Calculated properties

According to PET-OMat-S (machine-learned potential), the Fe-Co-Ni compound Fe3CoNi12 (P4/mmm) has a Hill-averaged shear modulus GH of 94.23 GPa, an E_VRH of 237.8 GPa, a C11 of 242.4 GPa, a C12 of 128.5 GPa, a C13 of 128.3 GPa and a C33 of 242.5 GPa.
At the DFT (r2SCAN) level, the Au-Pb compound AuPb (P6_3/mmc) (cell parameters taken from AuSn) shows an electronic DOS in a window of about ±0.2 eV centered on the Fermi energy of 0.288 states/eV per atom, an average Fermi velocity of 13.33 10⁵ m/s, a Hill-averaged shear modulus GH of 19.18 GPa, an E_VRH of 54.54 GPa, a C11 of 128.5 GPa and a C12 of 115.3 GPa.
At the SCAN+rVV10 level, Sc3As2Se (P63/mmc) (on the lattice of Sc3As2Te) shows an electronic DOS in a window of about ±0.4 eV centered on the Fermi energy of 0.344 states/eV per atom.
According to DFT (LDA), the W-Al compound W8Al (Immm) has an electronic DOS in a window of about ±0.2 eV centered on the Fermi energy of 0.527 states/eV per atom.
At the DFT (r2SCAN) level, CuCN2 (R-3m) (-4.5% uniaxial strain along [0001]) shows a cell volume per atom of 10.0 Å^3/atom. As measured, unstrained CuCN2 (Cmcm) has a volume of 10.86 Å³/atom (diffraction).
According to hybrid DFT (HSE06), PbCd4SSe4 (R3m) has a calculated smallest direct gap of 1.170 eV.
At the r2SCAN+D3(BJ) level, BaSrTiRuO6 (F-43m) (+4.5% uniaxial strain parallel to [111]) shows an electronic DOS in a window of about ±0.2 eV centered on the Fermi energy of 0.220 states/eV per atom, a spin polarisation in the vicinity of the Fermi level of -100 %, a max. atomic spin moment ms of 1.251 Bohr magnetons, a ΔE vs. the undeformed cell of 19.45 meV per atom and a uniaxial stress (+ tensile, − compressive) of 11.20 GPa.
At the PET-OMAD-S (machine-learned potential) level, CsNaBr2 (P4/nmm) (-0.75% biaxial strain in the (001) plane) shows a ΔE vs. the undeformed cell of 0.428 meV per atom and an average in-plane stress (σxx + σyy)/2 (tensile > 0) of -0.247 GPa.
According to DFT-PBEsol, Sr3AsClBr2 (P4/mmm) ((001) in-plane biaxial strain of +0.5%) has a cell volume per atom of 33.2 Å^3/atom.
According to rVV10, UBi (Pm-3m) has a formation enthalpy of -0.02 eV atom⁻¹. In experiments on UBi (Fm-3m), the formation enthalpy is -17.6 kcal/mol, or -0.382 eV/atom (298 K).
According to PET-OMAD-S (machine-learned potential), the calcium tungsten nitride Ca2W2N5 (C2/m) (remark: without LO-TO splitting) has a maximum zone-center phonon frequency (no LO-TO splitting) of 942 cm^-1.
At the WC level, CsAsCl6 (F-43m) (remark: doubtful) shows a directional harmonic mean hole mass ⟨1/mh*⟩⁻¹ of 3.242 mₑ.